Ti2MoSi6 (space group C222), (001) surface, 19.4 Å film / DFT-PBEsol / work function Φ 3.76 eV
InFeO3 (space group P63/mmc), neutral Fe-on-In antisite, 30-atom cell / rSCAN / density of states N(E) averaged over approximately EF ± 0.4 eV 0.292 states/eV per atom / spin polarization near the Fermi level 2.28 % / total magnetization of the cell 33.25 μB / largest single-site spin moment (m_max) 4.079 μB
rutile TiO2 (space group P42/mnm, tetragonal) / PET-OMat-S (machine-learned potential) / cell volume per atom 10.7 Å³/atom [observed: volume 10.40 Å³/atom (diffraction)]
Ga2AsSb (space group R3m), Si substituting for Sb (site 2 of 2), 1 in 8 / DFT-PBEsol / density of states N(E) averaged over approximately EF ± 0.4 eV 0.118 states/eV per atom
2H-WTe2, isolated sheet, number of layers: 3 / vdW-DF-cx / E_vac − E_CBM 3.85 eV
CdAs (space group Pbca), (001) surface, 8.2 Å film / DFT (LDA) / E_vac − E_VBM 4.74 eV
epsilon-GaSe, neutral hydrogen at an interstitial site, calculated in a cell of 32 atoms / PBE+D3 (remark: doubtful: the moment doesn't fit the electron count, so bands are partly filled on this k-mesh) / total magnetization of the cell 0.562 μB / largest single-site spin moment (m_max) 0.112 μB
(110) GaP surface, film 7.7 angstroms in thickness / HSE06@PBE / computed bandgap energy 1.86 eV [observed: bulk GaP (zinc blende, F-43m): band gap 2.26 eV (indirect)]
rhombohedral BiSbSeTe2 (space group R3m, rhombohedral) / DFT (LDA) (remark: doubtful: it includes the strain energy of another functional's geometry) / ΔEf -0.21 eV/atom
orthorhombic ordered Ta0.5Nb0.5P (space group Imm2, orthorhombic) / optB88-vdW / density of states N(E) averaged over approximately EF ± 0.4 eV 0.328 states/eV per atom
monoclinic W3S4Se2 (space group Cm, monoclinic) / PET-OMAD-S+D3(BJ) (machine-learned potential) / bulk modulus B 76 GPa
Mg2SnSiN4 (space group I-4), neutral Sn vacancy, 32-atom cell / DFT-PBEsol / total magnetization of the cell 4 μB / largest single-site spin moment (m_max) 0.524 μB
wurtzite ZnS, neutral hydrogen at an interstitial site, (0001)-oriented, in-plane biaxial strain of -0.5%, supercell size 36 atoms / HSE03 / computed max. energy gap near EF 2.017 eV / computed ε(lowest unoccupied) − ε(highest occupied) 0.696 eV / largest single-site spin moment (m_max) 0.195 μB [observed: undoped ZnS (2H, P63mc): band gap 3.91 eV (2 K, gap at Gamma)]
rhombohedral BiSbTe3 (space group R3m, rhombohedral) / PET-OMat-S+D3(BJ) (machine-learned potential) / cell volume per atom 32.9 Å³/atom
orthorhombic LiCuHgI4 (space group P222, orthorhombic) / DFT-PBEsol / directionally averaged hole effective mass (harmonic mean) 0.624 m0
(110) beta-SrSi2 surface (space group I41/amd, tetragonal), film 7.9 angstroms in thickness / DFT-PBE / work function Φ 3.34 eV
Ir2PdNiSi4 (space group Pm) / DFT (LDA) / cell volume per atom 13.5 Å³/atom
rhombohedral MgAg (space group R-3m, rhombohedral) / DFT (LDA) / density of states N(E) averaged over approximately EF ± 0.4 eV 0.278 states/eV per atom
tetragonal ordered Hf0.5Ti0.5N (space group P4/nmm, tetragonal) / DFT-PBE / bulk modulus B 257 GPa
trigonal MgHg2STe2 (space group P3m1, trigonal), antimony incorporated on the magnesium sublattice, 1 of 4 replaced / DFT-PBEsol / ΔE_sub 2.80 eV
monoclinic ordered HfSe1.75Te0.25 (space group Pm, monoclinic) / SevenNet-0+D3(BJ) (machine-learned potential) / ΔEf -1.30 eV/atom
orthorhombic ordered In0.5Al0.25Ga0.25P0.75As0.25 (space group Amm2, orthorhombic), neutral antisite phosphorus on the arsenic sublattice, calculated in a cell of 32 atoms / DFT-r2SCAN / average outward relaxation of the first-neighbor shell around the defect -0.058 Å / maximum atomic displacement in the host lattice 0.059 Å
rhombohedral ordered InP0.5Sb0.5 (space group R3m, rhombohedral), tin incorporated on the indium sublattice (next to 1 P and 3 Sb), Sn doping level: 25% / DFT-PBE / density of states N(E) averaged over approximately EF ± 0.4 eV 0.311 states/eV per atom
(100) tetragonal BaZnAsF surface (space group P4/nmm, tetragonal), film 8.4 angstroms in thickness / GLLB-SC / computed direct band gap 1.705 eV
(110) vacancy-ordered double perovskite Cs2HfCl6 surface, film 10.9 angstroms in thickness / DFT-PBEsol / E_vac − E_VBM 7.13 eV
(11-20) rhombohedral ordered InP0.5As0.5 surface (space group R3m, rhombohedral), film 6.4 angstroms in thickness / PBE+D4 / E_vac − E_VBM 5.01 eV
monoclinic ZnSiO3 (space group C2/m, monoclinic), neutral missing zinc atom, calculated in a cell of 30 atoms / DFT-PBE / total magnetization of the cell 2 μB / largest single-site spin moment (m_max) 0.242 μB
hcp Ag (space group P63/mmc, hexagonal) / PW91 / cell volume per atom 18.1 Å³/atom [observed: volume 17.81 Å³/atom (diffraction)]
tetragonal FeCoNi2 (space group P4mm, tetragonal) / DFT-PBEsol / net magnetic moment μ 1.36 μB/atom
monoclinic ZrPtS2Se2 (space group Pm, monoclinic), isolated sheet, layer number N = 1 / r2SCAN+D3(BJ) / cleavage energy 0.38 J/m²
B33 ZrNi, manganese incorporated on the nickel sublattice, Mn doping level: 25% / DFT (LDA) / density of states N(E) averaged over approximately EF ± 0.4 eV 0.991 states/eV per atom
(110) eta-AuSn4 surface (space group Ccce, orthorhombic), film 5.7 angstroms in thickness / SevenNet-0 (machine-learned potential) / specific surface energy 0.19 J/m²